First-principles data

Within PET-MAD-S 1.6 (machine-learned potential), Ba2ZrTiO6 [P4mm] (uniaxially strained by -2% along [100]) (remark: without LO-TO splitting) is found to have a maximum zone-center phonon frequency (no LO-TO splitting) of 763 cm⁻¹.
Within DFT-PBEsol, δ-TaN [Fm-3m] (remark: without LO-TO splitting) is found to have a maximum zone-center phonon frequency (no LO-TO splitting) of 410 cm⁻¹.
Al2PSb [P-4m2] was studied in PET-OMAD-S (machine-learned potential) (remark: without LO-TO splitting), where its maximum zone-center phonon frequency (no LO-TO splitting) equals 386 cm⁻¹.
Within r2SCAN+D3(BJ), 1T-SnSe2 [P-3m1] (+5.4% shear strain between [1-100] and [0001]) (remark: without LO-TO splitting) is found to have a maximum zone-center phonon frequency (no LO-TO splitting) of 251 cm⁻¹.
GeSiO4 [Cmmm] (+1.5% biaxial strain in the (001) plane) was studied in DFT-PBE (remark: without LO-TO splitting), where its maximum zone-center phonon frequency (no LO-TO splitting) equals 826 cm⁻¹.
K2Mg2SbBi [P4mm] was studied in PET-OMat-S (machine-learned potential) (remark: without LO-TO splitting), where its maximum zone-center phonon frequency (no LO-TO splitting) equals 245 cm⁻¹.
HfRu2NiSi4 [Pm] was studied in PET-OMat-S (machine-learned potential) (remark: without LO-TO splitting), where its maximum zone-center phonon frequency (no LO-TO splitting) equals 444 cm⁻¹.
PbGeO4 [Cmmm] was studied in DFT-PBE (remark: without LO-TO splitting), where its maximum zone-center phonon frequency (no LO-TO splitting) equals 672 cm⁻¹.
Within SevenNet-0 (machine-learned potential), MgCo2O3 [Imm2] (remark: not the ground state; without LO-TO splitting) is found to have a maximum zone-center phonon frequency (no LO-TO splitting) of 484 cm⁻¹.
Within DFT-PBEsol, In2CO [P-6m2] (remark: without LO-TO splitting) is found to have a maximum zone-center phonon frequency (no LO-TO splitting) of 456 cm⁻¹.
Within PET-OMAD-S (machine-learned potential), CuPb2Sn2 [Ccc2] (remark: without LO-TO splitting) is found to have a maximum zone-center phonon frequency (no LO-TO splitting) of 142 cm⁻¹.
A nanosheet of TaTe2 was studied in revPBE (remark: without LO-TO splitting), where its maximum zone-center phonon frequency (no LO-TO splitting) equals 212 cm⁻¹.
CoCu3 [I4/mmm] was studied in EAM (force field) (remark: without LO-TO splitting), where its maximum zone-center phonon frequency (no LO-TO splitting) equals 289 cm⁻¹.
Al3AsSb2 [Imm2] was studied in PET-MAD-S 1.6 (machine-learned potential) (remark: without LO-TO splitting), where its maximum zone-center phonon frequency (no LO-TO splitting) equals 337 cm⁻¹.
HCdOCl [P63mc] was studied in DFT-PBE (remark: without LO-TO splitting), where its maximum zone-center phonon frequency (no LO-TO splitting) equals 3646 cm⁻¹.
hexagonal-diamond Ge [P63/mmc] (+1.5% [1-100]/[0001] shear strain) was studied in GFN1-xTB (tight binding) (remark: without LO-TO splitting), where its maximum zone-center phonon frequency (no LO-TO splitting) equals 232 cm⁻¹. As measured, unstrained Ge (4-layer polytype, P63/mmc) has a highest zone-centre phonon of 299 cm⁻¹ (powder, Raman).